[GGA-PBE] LiKTa2O6 (R3): volume per atom = 12.9 Å³ per atom
[GFN1-xTB (tight binding)] Al2PAs (R3m): volume per atom = 21.4 Å³ per atom
[GGA-PBEsol] CdZn6Se3Te4 (R3m): E_form = -0.47 eV atom⁻¹
[GGA-PBE] tetragonal GeS2 (I-42d): lowest q = 0 optical phonon frequency ν_opt (minus sign if imaginary) = 87.36 1/cm
[r²SCAN] Cd4Mn2Se3Te3 (Pm): effective mass of electrons = 0.08 m₀
[GGA-PBEsol] Ca2Al3As3 (P4mm): crystal density = 4.008 g/cm³, ⟨d_NN⟩ = 2.835 angstrom, a-axis lattice constant = 4.158 angstrom, cell parameter along the c axis = 9.250 angstrom, avg. NN distance at the Al site (12 neighbors) = 3.004 angstrom
[MACE-MPA-0 (machine-learned potential)] TaSbS5 (I4mm): volume per atom = 35.5 Å³ per atom
[PBE+D3(BJ)] InBi (P4/nmm) (remark: doubtful): total density of states (TDOS) at E_F = 0.199 states/eV per atom, average electron speed at the Fermi level = 7.556 10⁵ m/s
[WC] MoFe2B4 (Immm): computed band gap = 0.00 eV
[HSE03] TaAs (I4_1md): computed band gap = 0.00 eV
[PET-OMAD-S (machine-learned potential)] Ba4Bi3 (I-43d): volume per atom = 41.4 Å³ per atom; vs experiment: volume = 41.94 Å³/atom (diffraction)
[PBE+D3(BJ)] InGaS2 (R3m), (0001) biaxial strain, ε = -2%: effective mass of electrons = 0.18 m₀
[GGA-PBEsol] Mg2SiO4 (Fd-3m), +3.6% shear strain between [001] and [110] (remark: doubtful): hole effective mass (harmonic mean over directions) = 2.286 m₀
[GGA-PBE] MgPt (R-3m): average DOS within approximately ±0.2 eV of the Fermi level = 0.481 states/eV per atom, average electron speed at the Fermi level = 7.663 10⁵ m/s, energy relative to the P213 phase = 124.6 meV atom⁻¹
[r²SCAN] rock-salt ScN, under uniaxial strain of +3% in the [001] direction, other dimensions fixed: computed band gap = 0.34 eV; vs experiment: unstrained ScN (Fm-3m): band gap = 0.9 eV
[r²SCAN] Ge2Sc2SeTe4 (Cm) (remark: without LO-TO splitting): highest phonon wavenumber at q = 0 (without LO–TO splitting) = 227 1/cm
[EAM (force field)] Fe2Mo (P6_3/mmc): volume per atom = 13.1 Å³ per atom
[DFT-LDA] CdZnS2 (Ima2): ΔE vs. P-4m2 order = 7.133 meV atom⁻¹
[SevenNet-0 (machine-learned potential)] RhAgCuIn (Pmmm): G_Hill = 29.87 GPa, VRH-averaged elastic modulus E = 83.02 GPa, Poisson's ratio (Hill) = 0.390, longitudinal sound velocity v_l (polycrystalline) = 4.074 km s⁻¹, transverse sound velocity v_t of the polycrystalline aggregate = 1.732 km s⁻¹, Debye temperature derived from elastic moduli = 230.3 K
[GGA-PBE] Cs2PbSnI6 (Pmc21) (remark: doubtful: it includes the strain energy of another functional's geometry): E_form = -1.09 eV atom⁻¹
[GGA-PBEsol] BaSiCS, sheet (remark: doubtful): electron affinity χ = 4.95 eV
[SCAN] Zr2TiPdSi4 (Pm), -1.2% biaxial strain in the (010) plane: average DOS within approximately ±0.2 eV of the Fermi level = 0.448 states/eV per atom
[MACE-MPA-0 (machine-learned potential)] PtSSe, nanosheet, in-plane ε_xx = ε_yy = +3%: E_strain = 18.51 meV atom⁻¹, mean normal membrane stress (tension positive) = 2.521 N/m
[GGA-PBEsol] Pb2SnTiO6 (P4mm): effective mass of electrons = 0.48 m₀
[CHGNet 0.3.0 (machine-learned potential)] GaI3O9 (P6_3): volume per atom = 14.9 Å³ per atom; vs experiment: volume = 14.56 Å³/atom (290 K, diffraction)
[GGA-PBEsol] CoNiB (Fmmm), -3.6% biaxial strain in the (100) plane, other dimensions held: ⟨d_NN⟩ = 2.049 angstrom, smallest first-neighbour distance of nickel = 2.053 angstrom, maximum first-shell bond length around nickel = 2.611 angstrom
[PBE+D3(BJ)] SbFeNAs (R3m) (remark: doubtful): volume per atom = 15.0 Å³ per atom
[DFT-LDA] GaAlN2 (P3m1), P3m1 ordering, 33% unlike pairs (remark: doubtful: it includes the strain energy of another functional's geometry): relative energy vs. the P3m1 ordering with 17% heteroatomic pairs = 0.890 meV atom⁻¹
[r²SCAN] NbAl (Cmme): volume per atom = 16.9 Å³ per atom
[EAM (force field)] TiMg (Pm-3m): volume per atom = 19.6 Å³ per atom
[GGA-PBE] SrAg2 (Imma), +3% biaxial strain in the (001) plane: maximum first-shell bond length around strontium = 4.241 angstrom, (001) out-of-plane strain = -2.720 %
[GGA-PBEsol] Mg3Cd (Pm-3m): volume per atom = 21.3 Å³ per atom